DFT (r2SCAN) gives Rh$_4$NiSi$_2$ (rhodium nickel silicide) (space group R$\bar{3}$m) a unit-cell parameter a of 4.034 Å and a unit-cell edge length c of 19.74 Å.
DFT (r2SCAN) gives Au substituting for Pd (site 1 of 4) in Fe2CoPd9 (space group P4/mmm) (1 in 36) a unit-cell parameter a of 3.856 Å, a unit-cell edge length c of 11.62 Å, a ⟨d⟩ from the doped site to its 12 NNs of 2.761 Å and a relative change in volume per atom of 0.397 %.
DFT (r2SCAN) predicts that V substituting for Mo (14-fold site) in Mo4Co3 (space group P6/mmm) (6.25% V) has a unit-cell parameter a of 4.726 Å, a unit-cell edge length c of 4.706 Å, a ⟨d⟩ from the doped site to its 14 NNs of 2.723 Å and a relative change in volume per atom of -0.790 %.
In the lab, CsF7HI (P-1) shows a = 5.303, b = 8.163, c = 8.437 Å (120 K, X-ray diffraction, on the paper's own axes). hybrid DFT (HSE06) gives CsF$_7$HI (space group P$\bar{1}$) a unit-cell parameter a of 5.579 Å, a unit-cell parameter b of 8.400 Å and a unit-cell edge length c of 8.775 Å.